Simulation summary

- Nb₃Ru₂Al₇ (No. 69): PBEsol energy of formation -0.2 eV per atom
- Cu₃SbSe₄ (No. 121), +3% shear strain between [110] and [001]: PBEsol density of states within about 0.2 eV of the Fermi level 0.322 states/eV per atom
- CuFeSeTe (Pmm2), -1.6% biaxial strain in the (001) plane: rev-vdW-DF2 lattice constant a 3.821 Å, lattice constant b 3.822 Å, lattice constant c 5.792 Å, density 6.399 g/cm³, mean distance to the nearest neighbour 2.456 Å, shortest distance from Se to its first shell of neighbours 2.412 Å
- ZnS (zinc sulfide) (No. 186), +3% biaxial strain in the (0001) plane: PBEsol mean electron mass 0.16 electron masses [measured: unstrained ZnS (phase not stated): electron mass = 0.28 m_e (300 K)]
- TiSiC₂ (No. 156), +1.2% biaxial strain in the (0001) plane: LDA calculated band gap 1.0 eV
- TiP₂S₆ (No. 43): r2SCAN lattice constant a 7.900 Å, lattice constant b 11.25 Å, lattice constant c 21.13 Å, density 2.136 g/cm³, mean distance to the nearest neighbour 2.062 Å [measured: a = 7.44, b = 10.842, c = 21.535 Å (diffraction, on the paper's own axes)]
- chalcopyrite zinc tin phosphide: PBEsol (remark: doubtful) mean electronic relative permittivity 12.48, long-wavelength refractive index (mean over directions) 3.533 [measured: electronic permittivity = 8.08 (chalcopyrite, 300 K)]
- Hf₅N₅O₂ (No. 12), +1.6% biaxial strain in the (001) plane: rSCAN density of states within about 0.4 eV of the Fermi level 0.104 states/eV per atom, energy relative to the unstrained cell 10.19 meV/atom, mean in-plane stress, positive in tension 8.888 GPa
- VCr2AlO6 (R3), +2% biaxial strain in the (0001) plane: HSEsol (remark: not the ground state) calculated band gap 3.1 eV
- beta-Si3N4 (P63/m), at 3 GPa: PBE mean electron mass 0.50 electron masses [measured: Si3N4 (amorphous): electron mass = 0.5 m_e (film, approximate value)]
- ScAlO₃ (scandium aluminate) (No. 160): PBE hole mass (harmonic mean over directions) 0.887 m_e, shear modulus (Hill average) 95.21 GPa, Young's modulus (Hill average) 245.2 GPa, elastic constant C11 306.3 GPa, elastic constant C12 140.9 GPa [measured: ScAlO3 (perovskite, Pnma): shear modulus = 140 GPa (isotropic aggregate)]
- LaLuAl₂O₆ (No. 164), +1.5% biaxial strain in the (11-20) plane: r2SCAN strain normal to the (11-20) plane -1.855 %